Calculated properties

r²SCAN predicts that CrTi2N in No. 164 has a volume per atom of 13 A^3/atom.
HISS gives Tl4CdP4S in No. 160 (at 0.5 GPa) a volume per atom of 26 A^3/atom.
PBEsol predicts that cubic dicalcium stannide (-1% uniaxial strain along [001]) has a volume per atom of 35 A^3/atom.
r2SCAN+D3(BJ) predicts that hafnium tetrabromide (HfBr4) in No. 13 has a volume per atom of 32 A^3/atom.
HSE06 gives Ba2MnTeO6 in Fm-3m (+1.5% biaxial strain in the (001) plane) (remark: not the ground state) a volume per atom of 14 A^3/atom. Experiment gives unstrained Ba2MnTeO6 (Fm-3m) a volume of 13.91 Å³/atom (diffraction).
PET-MAD-S 1.6 (machine-learned potential) gives ZrTi2C in C2/m a volume per atom of 16 A^3/atom.
HSE06 predicts that Sc4NO3 in No. 221 has a volume per atom of 11 A^3/atom.
PET-OMat-S (machine-learned potential) gives Al3FeZr2 in No. 166 a volume per atom of 17 A^3/atom.